MS0 gives HfO3 in Cmcm an effective mass of electrons of 0.92 m_e.
PBEsol gives tetragonal zirconium vanadium carbide Zr4VC4 in I4/m, #87 a lowest optical-branch frequency at the BZ center (negative for an imaginary mode) of 208.8 cm⁻¹.
AM05 gives tetragonal lanthanum rhodium iron phosphide La2Rh4FeP3 in P-4m2, #115 an average DOS within approximately ±0.2 eV of the Fermi level of 0.601 states/eV per atom, a spin polarization around the Fermi energy of -8.01 % and a largest atomic spin magnetic moment of 2.662 μ_B.
SevenNet-l3i5 (machine-learned potential) predicts that tetragonal Fe-Co-Pd compound Fe3CoPd4 in P4/mmm, #123 has a C44 of 94.05 GPa, a νH of 0.324, a speed of sound (longitudinal, polycrystalline) of 5.516 km/s, a polycrystalline transverse sound velocity of 2.817 km/s and a Debye temperature from elastic constants of 390.5 K.
HSE06 predicts that Ir3SiO8 in Immm has a theoretical band gap of 0.00 eV.
TASK predicts that monoclinic C5H5NO3S in P21/c, #14 (under an applied pressure of 4 GPa) (remark: doubtful) has an orientationally averaged effective hole mass (harmonic average) of 6.486 m_e.
LDA gives rhombohedral BiSb3S3 in R-3m, #166 (+2% biaxial strain parallel to (0001)) an average DOS within approximately ±0.4 eV of the Fermi level of 0.115 states/eV per atom.
MACE-MPA-0 (machine-learned potential) predicts that tetragonal Mo2LaSi2C in P4/mmm, #123 has a heat of formation of -0.52 eV/atom.
PBEsol predicts that orthorhombic Sr3SiSe in Imma, #74 (remark: doubtful: the gap is so narrow that the bands may be inverted) has an orientationally averaged effective hole mass (harmonic average) of 0.889 m_e.
optPBE-vdW gives Ni2Lu Laves phase in Fd-3m, #227 (with the lattice vectors of PuNi2) a compression modulus of 114 GPa.
HSE06 gives Ni4SnSiO8 in F-43m (spins up-up-down-down) a magnetic moment per atom of 0.00 μ_B/atom.
HSE06 predicts that cubic W-Ni-Al compound WNi4Al in F-43m, #216 (remark: doubtful) has a lowest optical-branch frequency at the BZ center (negative for an imaginary mode) of -41.64 cm⁻¹.
SCAN gives orthorhombic Ru-Pd-Al-Sn compound Ru3Pd3Al5Sn in Cmm2, #35 an average DOS within approximately ±0.4 eV of the Fermi level of 0.217 states/eV per atom.
LDA predicts that rhombohedral hafnium tantalum carbide HfTaC2 in R-3m, #166 (-3% biaxial strain parallel to (10-10)) has a theoretical band gap of 0.00 eV.
rVV10 predicts that orthorhombic tin cadmium sulfide Sn2CdS3 in Cmmm, #65 (Amm2 ordering) (remark: doubtful: it includes the strain energy of another functional's geometry) has a heat of formation of -0.58 eV/atom.
PET-OMat-S (machine-learned potential) predicts that trigonal Al3B3Sb4As2 in P3m1, #156 has a heat of formation of 0.22 eV/atom.
HSE06 gives tetragonal rubidium manganese iodide Rb2MnI4 in I4/mmm, #139 (remark: not the ground state) a theoretical band gap of 2.81 eV.
PBEsol predicts that trigonal Fe-Mn compound Fe7Mn3 in P3m1, #156 has a volume of 9.9 A^3/atom.
In experiments on Y5Ge3 (P63/mcm), the formation enthalpy is -719 kJ/mol (give or take 0.052, at 298 K). SevenNet-0 (machine-learned potential) predicts that hexagonal yttrium germanide Y5Ge3 in P63/mcm, #193 has a heat of formation of -0.85 eV/atom.
Experiment gives SiO2 (P3121) a volume of 12.58 Å³/atom (diffraction). SG4 gives β-cristobalite SiO2 in I-42d, #122 a volume of 15.5 A^3/atom.
PBEsol gives orthorhombic U-Co-Ni-Sn compound UCo2Ni2Sn in Imm2, #44 (under biaxial strain of +3.6% in the (100) plane, other dimensions fixed) (remark: doubtful) a spin polarization around the Fermi energy of -28.73 %, a largest atomic spin magnetic moment of 1.138 μ_B, a strain-induced change in total energy of 38.60 meV/atom and a mean biaxial stress (tension positive) of 11.39 GPa.
r²SCAN gives monoclinic yttrium indium bismuth telluride YIn2BiTe4 in P2/m, #10 a mean distance d_avg of the 6 nearest atoms from the Y site of 3.113 angstrom.
PBEsol gives monoclinic Zn2UP2O10 in C2/m, #12 a volumetric mass density of 5.123 g/cm^3, an avg. NN distance rNN of 1.679 angstrom, a unit-cell parameter a of 13.96 angstrom, a cell length b of 5.687 angstrom, a lattice parameter c of 5.145 angstrom and a mean distance d_avg of the 4 nearest atoms from the Zn site of 2.054 angstrom.
As measured, C4HN5 (P21/c) has a = 6.016, b = 11.217, c = 7.562 Å (single crystal, 200 K, single-crystal X-ray diffraction, on the paper's own axes). r2SCAN+D3(BJ) predicts that monoclinic C4HN5 in P21/c, #14 has a unit-cell parameter a of 5.981 angstrom, a cell length b of 10.93 angstrom, a lattice parameter c of 7.514 angstrom, a volumetric mass density of 1.615 g/cm^3, an avg. NN distance rNN of 1.196 angstrom and an angle between the a and c axes of the conventional cell of 94.08 deg.